First-principles data

compound  symmetry  case  method  volume per atom [Å^3/atom]  experiment
AgLiF₄  P2₁/c  +1.5% uniaxial strain along [100]  r2SCAN meta-GGA  13.0  -
SnZrO₄  P3̄m1  -1.5% biaxial strain in the (0001) plane  PET-OMat-S+D3(BJ) (machine-learned potential)  13.6  -
rutile-type PdF2  P42/mnm  -  DFT (PBEsol)  13.4  volume = 13.87 Å³/atom (diffraction)
NbTaN₂  P6̄m2  -2.4% biaxial strain in the (0001) plane  DFT (PBEsol)  10.2  -
NiCoI₄  C2/m  +1% biaxial strain in the (100) plane  rev-vdW-DF2  28.1  -
orthorhombic MgGeN2  Pna21  +0.75% biaxial strain in the (001) plane  PET-OMat-S (machine-learned potential)  12.2  -
YGe₂NbO₈  I4̄  -  DFT (PBEsol)  10.5  -
Nb₂CN  P4/mmm  -  r2SCAN meta-GGA  11.0  -
Al₃Zr₂C₄  P6₃/mmc  -  DFT (PBEsol)  11.8  -
InAlSb2  P-4m2  at 2 GPa  DFT (PBEsol)  30.6  -
Mo  Im-3m  at 2 GPa  DFT (PBE)  15.6  Mo (Im-3m) at ambient pressure: volume = 15.57 Å³/atom (diffraction)
Sn₃NbSe₈  P6̄m2  +2.4% uniaxial strain along [11-20]  PBE+D3(BJ)  23.7  -